At the DFT-LDA level, Cd3SnSe3Te (space group Amm2) (remark: doubtful: it includes the strain energy of another functional's geometry) shows a formation enthalpy of -0.37 eV/atom.
At the RPA@PBEsol level, Co2Pd2GeSi (space group P4mm) (remark: doubtful: it includes the strain energy of another functional's geometry) shows a formation enthalpy of -0.10 eV/atom.
According to SevenNet-0 (machine-learned potential), KB₂SbO₆ (space group R3̄) has a formation enthalpy of -2.08 eV/atom.
At the HSE06 hybrid DFT level, WPt₄Ni₃ (space group I4/mmm) (remark: doubtful: it includes the strain energy of another functional's geometry) shows a formation enthalpy of -0.12 eV/atom.
According to HSE06 hybrid DFT, K4SnPb3Br12 (space group I4/m) has a formation enthalpy of -1.36 eV/atom.
According to GGA-PBEsol, RuNiPt6 (space group I4/mmm) has a formation enthalpy of 0.00 eV/atom.
At the HSE06 hybrid DFT level, SrSc₂TiO₆ (space group P4/mmm) shows a formation enthalpy of -2.57 eV/atom.
According to RPA@r2SCAN, 1T-PtSe₂ (space group P3̄m1) (remark: doubtful: it includes the strain energy of another functional's geometry) has a formation enthalpy of -0.39 eV/atom.
At the r2SCAN meta-GGA level, ordered Mg₀.₄Zn₀.₆S₀.₄Te₀.₆ (space group R3m) shows a formation enthalpy of -0.88 eV/atom.
According to DFT-LDA, ordered Hf₀.₂₅Zr₀.₂₅Ti₀.₅O₂ (space group Cm) (remark: doubtful: it includes the strain energy of another functional's geometry) has a formation enthalpy of -3.59 eV/atom.
According to vdW-DF, SrReF₆ (space group R3̄) (remark: doubtful: it includes the strain energy of another functional's geometry) has a formation enthalpy of -3.04 eV/atom.
At the r2SCAN meta-GGA level, Zr₃SiP (space group Cmcm) shows a formation enthalpy of -1.05 eV/atom.
According to GGA-PBEsol, Rb₂CuCl₃ (space group I4/mmm) has a formation enthalpy of -1.28 eV/atom.
At the DFT-LDA level, MgSi₂O₅ (space group Cmcm) (remark: doubtful: it includes the strain energy of another functional's geometry) shows a formation enthalpy of -3.00 eV/atom.
According to GGA-PBEsol, Li₇Nb₁₂S₂₄ (space group P1̄) has a formation enthalpy of -1.34 eV/atom.
At the GGA-PBEsol level, Ti4RuAu (space group P4/mmm) shows a formation enthalpy of -0.44 eV/atom.
At the PBEsol+D3(BJ) level, Bi₈Te₃ (space group R3̄m) (remark: doubtful: it includes the strain energy of another functional's geometry) shows a formation enthalpy of -0.08 eV/atom.
According to HSE06 hybrid DFT, RuGa2 (space group P4/mmm) has a formation enthalpy of -0.44 eV/atom. Measurements on RuGa2 (Fddd) find a formation enthalpy of -123 kJ/mol (powder, high-temperature direct synthesis calorimetry).
At the RPA@r2SCAN level, Pd₄AuIn (space group C2/m) shows a formation enthalpy of -0.37 eV/atom.
At the GGA-PBEsol level, MnPt₂ (space group Pnma) shows a formation enthalpy of -0.34 eV/atom.
At the r2SCAN meta-GGA level, Rb2MgF2I2 (space group I4/mmm) shows a formation enthalpy of -2.40 eV/atom.
At the r2SCAN meta-GGA level, ZrRuSi (space group Pnma) shows a formation enthalpy of -0.99 eV/atom.
At the GGA-PBEsol level, MgCd₂Sn₂O₅ (space group Cm) shows a formation enthalpy of -1.38 eV/atom.
According to DFT-LDA, MgZn3Se2Te2 (space group P3m1) (remark: doubtful: it includes the strain energy of another functional's geometry) has a formation enthalpy of -0.57 eV/atom.
At the PET-OMat-S (machine-learned potential) level, NbAu₄ (space group I4/m) shows a formation enthalpy of -0.05 eV/atom.
According to PET-OMat-S (machine-learned potential), WTaSiGe3 (space group C2) has a formation enthalpy of -0.08 eV/atom.
According to HSE06 hybrid DFT, Mo3Ru4Co (space group Cmm2) has a formation enthalpy of 0.25 eV/atom.
According to SevenNet-0 (machine-learned potential), ScMnPt₄ (space group F4̄3m) has a formation enthalpy of -0.59 eV/atom.
According to GGA-PBEsol, Li2BaNb2O7 (space group I4/mmm) has a formation enthalpy of -2.79 eV/atom.
At the r2SCAN meta-GGA level, RbAgC₂ (space group P4₂/mmc) shows a formation enthalpy of 0.27 eV/atom.
According to BEEF-vdW, Ta₂OsIr₂NiZn₂ (space group C222) (C222 configuration) (remark: doubtful: it includes the strain energy of another functional's geometry) has a formation enthalpy of -0.35 eV/atom.
According to WC, HfTaWN₃ (space group P3m1) has a formation enthalpy of -1.18 eV/atom.